Calculated properties

crystal	symmetry	case	theory	remark	formation energy [eV per atom]	experiment
InBGa4Al6Sb12	Cm	-	TPSS	doubtful: it includes the strain energy of another functional's geometry	-0.04	-
ordered Sn₀.₅Si₀.₅SSe	P1	-	revPBE	doubtful: it includes the strain energy of another functional's geometry	-0.37	-
PtSnZr₂S₈	C2/m	-	PBE+D3(BJ)	-	-0.99	-
In2AlAs3	P3m1	-	DFT-PBEsol	-	-0.25	-
ordered Mg₂.₅Zn₀.₅Al	Amm2	-	DFT-PBE	-	0.00	-
ordered SnS₁.₅Se₀.₅	R3̄m	-	DFT-PBEsol	-	-0.42	-
PbSn₂GeSi₄O₁₆	Cm	-	DFT-PBE	doubtful: it includes the strain energy of another functional's geometry	-1.83	-
HfZr2N3	Immm	-	DFT-PBEsol	-	-1.92	-
TiHfZrSr₃O₉	Amm2	-	MACE-MPA-0 (machine-learned potential)	-	-3.38	-
ordered TiNiGe₀.₅Si₀.₅	Pmn2₁	-	SevenNet-l3i5 (machine-learned potential)	-	-0.79	-
PbCa2F6	P-3m1	-	PET-MAD-S 1.6+D3(BJ) (machine-learned potential)	-	-3.72	-
ordered W₀.₇₅Mo₀.₂₅Ge₀.₅Si₁.₅	Imm2	-	PW91	doubtful: it includes the strain energy of another functional's geometry	-0.21	-
ordered Rb₀.₅K₀.₅LaMg₂O₄	I4/mmm	-	MACE-MPA-0 (machine-learned potential)	-	-2.52	-
Rb4Ca3CdCl12	Im-3m	-	SevenNet-l3i5+D3(BJ) (machine-learned potential)	-	-2.20	-
NbSSe	P63mc	-	SevenNet-l3i5 (machine-learned potential)	doubtful: it includes the strain energy of another functional's geometry	-0.89	-
Ta₂ZrSi₆	C222	-	MACE-MPA-0 (machine-learned potential)	-	-0.48	-
SnGeSi2O8	Pmmm	-	MS2	doubtful: it includes the strain energy of another functional's geometry	-2.04	-
2-MnP₄	-	-	PET-OMat-S (machine-learned potential)	-	-0.41	-
Ni₃Co₃Fe₂	P4mm	-	DFT-PBE	doubtful: it includes the strain energy of another functional's geometry	-0.04	-
InTe	R3m	-	MACE-MPA-0 (machine-learned potential)	doubtful: it includes the strain energy of another functional's geometry	-0.34	InTe (I4/mcm): formation enthalpy = -71.2 kJ/mol (298.15 K, direct synthesis in a calorimetric bomb)
BiSbSeTe2	R3m	sheet, 1 layer	MACE-MPA-0+D3(BJ) (machine-learned potential)	-	-0.16	-
TaZr₄C₅	I4/mmm	-	rev-vdW-DF2	doubtful: it includes the strain energy of another functional's geometry	-0.95	-
AlScLa₂O₆	I4/m	-	SevenNet-0 (machine-learned potential)	-	-3.43	-
ordered Ta₀.₅Nb₀.₅WSe₄	Pmm2	-	optB88-vdW	-	-0.69	-
Hf₃SSe₅	R3	nanosheet, 1L	rev-vdW-DF2	-	-1.33	-
NiCo₃GeSi₃	Pm	-	DFT-PBE	doubtful: it includes the strain energy of another functional's geometry	-0.43	-
GeSi₅	Imm2	-	PET-OMAD-S (machine-learned potential)	-	0.00	-
InGaBAl3P6	Cm	-	PET-OMat-S (machine-learned potential)	-	-0.36	-
monoclinic MoTe₂	-	-	rev-vdW-DF2	-	-0.21	formation enthalpy = -84 kJ/mol (powder, 298.15 K, quoted from O'Hare and Hope)
marcasite-type RuAs₂	Pnnm	-	DFT-PBE	-	-0.38	-
ordered SnS₁.₂₅Se₀.₇₅	P3m1	-	MACE-MPA-0+D3(BJ) (machine-learned potential)	-	-0.49	-
CuAuLi₄Sb₂	R3m	-	DFT (LDA)	doubtful: it includes the strain energy of another functional's geometry	-0.50	-